formula, symmetry, case, method, remark, volume [Å³ per atom], experiment
Ga2In2SSe3, Pm, -, DFT (PBEsol), -, 28.4, -
F4FrK3, Cmmm, -, DFT (PBEsol), -, 21.2, -
Ni3Ta, Pm-3m, -, HSE06 hybrid DFT, -, 12.1, Ni3Ta (Pmmn): volume 12.22 Å³/atom (diffraction)
MgPtH4, Immm, -, SevenNet-0 (machine-learned potential), doubtful: it relaxed to a cell whose proportions differ from the given one's by over 8%, 11.3, -
S2Sc3Se2, C2/m, +1% biaxial strain in the (001) plane, r2SCAN meta-GGA, -, 21.6, -
HfNZr2, Immm, -, mBEEF, -, 17.8, -
PbTe2Zn, P3m1, -, DFT-LDA, -, 32.3, -
Co3LuScTi, C2/m, -, DFT (PBEsol), -, 14.6, -
AgAu5Ga2, I4/mmm, -, DFT (PBEsol), -, 16.8, -
AgTaSe3, Cmcm, -, DFT (PBEsol), -, 20.5, -
Al2Ga3P2Sb3, R3m, -, DFT-LDA, -, 24.6, -
K2LiIrBr6, P-3m1, -, TM, -, 28.2, -